Calculated properties

Compound  Symmetry  System  Functional  Remark  Result  observed
CaFe$_2$Al$_3$  #63  neutral Al vacancy (8-fold site), 24-atom cell, from the pure elements  HSE  doubtful: it includes the strain energy of another functional's geometry  formation energy 1.74 eV  -
Ti3Co4Ni2Al3  P4mm  neutral Co-on-Ni antisite (13-fold site), 48-atom cell, from the pure elements  SevenNet-0 (machine-learned potential)  -  formation energy -0.03 eV  -
gamma-gallium monoselenide  -  Fe dopant on a Se site (site 2 of 2), 1 in 14  HSE06+D3(BJ)  doubtful  theoretical largest gap near E$_F$ 0.419 eV  undoped GaSe (R3m): band gap 2.0 eV
fcc metallic silver  -  (311) surface plane, 12.2 Å film  SCC-DFTB (tight binding)  -  surface formation energy 1.21 J/m^2  Ag (Fm-3m): mean surface energy 1.14 J/m² (crystal-vapor)
Cu2RuPtZn  C2  -  r2SCAN+SOC  doubtful: it includes the strain energy of another functional's geometry  heat of formation 0.01 eV per atom  -
Au$_2$LiPO$_4$  #82  -  MACE-MPA-0 (machine-learned potential)  -  average volume per atom 13.0 Å^3/atom  -
W$_3$RhB$_3$  #63  S dopant on a B site (next to 2 B), 1 in 18  r2SCAN+SOC  -  density of states N(E) averaged over approximately E$_F$ ± 0.4 eV 0.365 states/eV per atom  -
CrFeSb$_4$  #10  (110) surface plane, 11.1 Å film  GGA-PBEsol  -  surface formation energy 0.99 J/m^2  -
palladium  #225  substitutional Nb, 1 in 27  r2SCAN+SOC  -  substitutional energy -3.00 eV  -
Nb$_5$Se$_4$  #87  (001) surface plane, 6.8 Å film  r²SCAN  -  density of states N(E) averaged over approximately E$_F$ ± 0.2 eV 0.525 states/eV per atom  -
ScCoNiGa  #216  -  r²SCAN  -  density of states N(E) averaged over approximately E$_F$ ± 0.4 eV 0.337 states/eV per atom; spin polarization around the Fermi energy 48.85 %; largest on-site spin moment 1.221 μ_B  -
Ta2Mo3C2N3  P3m1  -  MS-B86bl  doubtful  density of states N(E) averaged over approximately E$_F$ ± 0.4 eV 0.235 states/eV per atom  -
W$_4$Ru$_3$Ir  #42  -  GGA-PBEsol  -  theoretical energy gap 0.00 eV  -
TaAu$_5$  #12  -  PET-MAD-S 1.6 (machine-learned potential)  -  polycrystalline shear modulus in the Voigt-Reuss-Hill approximation 22.95 GPa; Hill Young's modulus E$_H$ 64.95 GPa; isotropic Poisson ratio (VRH) 0.415; speed of sound (longitudinal, polycrystalline) 2.942 km s⁻¹; isotropic aggregate V$_S$ 1.123 km s⁻¹; Debye temperature (elastic) 145.4 K  -
Ca$_2$CoTeO$_6$  #14  -  GGA-PBEsol  -  theoretical occupied-unoccupied gap 0.178 eV  -
MgHg$_2$Zn$_2$S$_5$  #160  neutral Mg-on-Zn antisite (site 2 of 2), 30-atom cell  r2SCAN+D3(BJ)  -  theoretical largest gap near E$_F$ 1.226 eV; theoretical occupied-unoccupied gap 1.226 eV  -